First-principles data

At the HSE level, NaLaSe2 in No. 166 shows a κph(300 K) along a from HSE06 Boltzmann transport calculations of 3.51 W/(m·K), a bb component of the lattice thermal conductivity tensor at 300 K (BTE with HSE06 force constants) of 3.51 W/(m·K), a phonon thermal conductivity along c at 300 K from Boltzmann transport calculations with the HSE06 hybrid functional of 1.15 W/(m·K), a phonon mean-free-path at a normalised accumulated thermal conductivity of 0.5 at 300 K (Peierls–Boltzmann equation, HSE06) of 16.4 nm, an average lattice thermal conductivity without isotope scattering at 300 K from the Boltzmann transport equation using HSE06 of 2.75 W/(m·K) and a four-phonon scattering fraction for heat-carrying phonons at 300 K (BTE, HSE06) of 14.9 %.

According to ensemble Monte Carlo (on r2SCAN's valleys corrected by HSE06), Sr3Ga2O6 in No. 36 (bands: hse06, direction: fastest, kelvin: 300, field: 20, length: 50) has a peak electron drift velocity of 1.79 10⁷ cm/s, an applied field needed to bring electrons to 90% of their highest drift velocity of 480 kV/cm, an electron drift velocity vd at E = 20 kV/cm of 0.135 10⁷ cm/s, an electron ⟨E⟩ at 20 kV/cm of 0.041 eV, a transient electron drift velocity averaged over the initial 50 nm at 20 kV/cm of 0.13 10⁷ cm/s and a μe along the field (Monte Carlo) of 70 cm²/(V s).

According to AMSET without the carriers' screening of phonons (r2SCAN's bands fitted to HSE06's, with spin-orbit coupling), Cu2ZnSiSe3S in Cm has a fraction of hole scattering due to polar phonons in the pure crystal at 900 K of 96 %, a p-type power factor anisotropy at 900 K (AMSET, best-axis peak over worst-axis value at the same doping) of 1.6, a doping-optimised p-type AMSET power factor along the most favourable axis at 900 K of 32.7 μW/(cm K²), an electrical conductivity σ computed with AMSET for 10¹⁹ cm⁻³ hole doping at 900 K of 16 S/cm and a μp from AMSET at 900 K and 10¹⁹ holes/cm³ of 10 cm²/(V s).

At the r²SCAN level, SmTi4N6 in No. 63 shows a ρλ figure of merit of 35.0 10⁻¹⁶ Ω m², a best-axis ρλ product of 16.5 10⁻¹⁶ Ω m², a ρλ figure of merit along the least favorable axis of 84.8 10⁻¹⁶ Ω m² and a current spin polarization P (majority minus minority) of 0.00 %.

At the r2SCANh level, CdBeSe2 in Pna21 shows a net magnetization of 0.00 μ_B/atom.

According to r²SCAN, CaF2-type cobalt disilicide has a clean-limit λL (r2SCAN, SOC-corrected where applicable) of 36 nm, a ξ0 (clean limit, r2SCAN + any SOC correction) of 1999 nm, a λ⟨ω²⟩ (r2SCAN, with any SOC correction) of 438 meV², a r2SCAN logarithmically averaged phonon energy ħω_log, with the spin-orbit coupling correction if any of 27.4 meV and a clean-limit depairing current density of 4 MA/cm².

According to r²SCAN, the (01-12) face of BaGa2Sb2O7 in No. 155 has a specific surface energy of 0.79 J/m^2.

When AgGaO2 (Pna21) is measured, the band gap is 2.19 eV (powder). According to r²SCAN, 3R-silver gallium oxide has a theoretical Eg^dir of 2.32 eV.

According to r²SCAN, the (111) face of Mn3Fe13 in No. 38 has a specific surface energy of 2.25 J/m^2.

At the phonons alone in r2SCAN, at 300 K level, Pd2AgGa in No. 123 shows an electron mean free path λ at 300 K (r2SCAN) of 23.4 nm.

At the r²SCAN level, Sr3Pd2P3 in No. 63 shows a net magnetization of 0.00 μ_B/atom.

According to r²SCAN, the (111) surface of La2Ni2Cd3 in Cmmm (no spin) has a specific surface energy of 0.70 J/m^2.